Calculated properties

Crystal	Space group	System	Theory	Calculated lowest direct band-gap energy E_dir [eV]	experiment
zinc selenide (ZnSe)	-	+2% equibiaxial strain in (111)	GW (G0W0@PBE)	1.869	unstrained ZnSe (zincblende, F-43m): band gap 2.7 eV (298 K)
B1 BaSe	-	+1% equibiaxial strain in (001)	HSE06@PBE	2.961	unstrained BaSe (NaCl type, Fm-3m): smallest direct gap 3.66 eV (single crystal, 2 K, direct gap at X point)
ScGaPAs	R3m	-	LDA	1.252	-
zirconium platinum germanide (ZrPtGe)	F-43m	-	GGA-PBE	1.766	-
Ruddlesden-Popper Sr2TiO4	I4/mmm	-	GW (G0W0@PBE)	4.014	-
B1 SrS	-	-	HSE03	3.677	smallest direct gap 4.83 eV (NaCl structure, 2 K, at X)
sodium magnesium arsenide (NaMgAs)	P4/nmm	-	GW (G0W0@PBE)	1.884	-
TiSiO4	I-4m2	-1.2% strain applied along the [110] axis	HSE	3.909	-
zincblende ZnS	-	+2% equibiaxial strain in (001)	GGA-PBEsol	1.922	unstrained ZnS (sphalerite, F-43m): band gap 3.6 eV (at Γ)
antifluorite K2Te	-	-	HSE06@PBE	2.896	-
indium gallium aluminum phosphide (InGaAlP3)	P3m1	ε = +2.4% along [0001], all other strain components zero	GGA-PBEsol	0.965	-
B2AlSb3	I-4m2	-	HSE06@PBE	0.890	-
ordered Sc0.5Ga0.5N	P3m1	5 GPa	GGA-PBEsol	2.373	-
LiBPbO4	I-4	cell parameters taken from LiBGeO4	HSE06@PBE	3.499	-
zincblende BP	-	-2.4% strain applied along the [111] axis	PBE0	4.802	BP (F-43m): smallest direct gap 4.25 eV (film, photo- and electroreflectance)
2H-LiNbS2	P6_3/mmc	6 GPa	GW (G0W0@PBE)	2.058	-
calcium oxide (CaO)	-	+0.8% strain applied along the [111] axis	GLLB-SC	7.584	unstrained CaO (Fm-3m): smallest direct gap 7.08 eV (assigned to Γ though others put the least direct gap at X, at an unstated temperature)
rocksalt CaTe	-	-	PBE0@PBE	4.261	-
GaBP2	P3m1	+3.6% biaxial strain in the (0001) plane	LDA	0.655	-
half-Heusler LiZnAs	-	-	GW (G0W0@PBE)	1.427	band gap 1.51 eV (300 K, optical absorption edge)
potassium tin antimonide (KSnSb)	P6_3mc	-	GGA-PBEsol	0.376	-
antifluorite Na2Se	Fm-3m	-	LDA	2.113	-
2H-SnS2	P-3m1	-0.5% equibiaxial strain in (0001)	LDA	1.486	unstrained SnS2 (CdI2 type, P-3m1): smallest direct gap 2.88 eV (single crystal, forbidden direct transitions, optical absorption)
half-Heusler NaZnAs	-	-	HSE06+D3(BJ)	0.703	-
BAl2P2As	P3m1	-	HSE	2.032	-
indium aluminum oxide (InAlO3)	R3m	-	HSE	4.185	-
PbFCl-type BaFCl	-	-	PBE0@PBE	7.612	-
alpha-NaFeO2-type KBiS2	-	-	PBEsol+D3(BJ)	1.679	KBiS2 (alloy, Fm-3m): band gap 1.23 eV (diffuse reflectance)
La2S3	P-3m1	-	PBE0@PBE	3.913	La2S3 (γ, Th3P4-defect structure, I-43d): optical gap 2.8 eV
ordered Cd0.5Zn0.5Se	P-4m2	-	PBEsol0	2.423	Cd0.5Zn0.5Se (alloy, F-43m): band gap 2.1 eV (experimental value quoted from Adachi's 2009 compilation)
ScGaAl2N4	P4mm	-	WC	0.684	-
half-Heusler TiNiGe	-	12 GPa	GW (G0W0@PBE)	2.182	-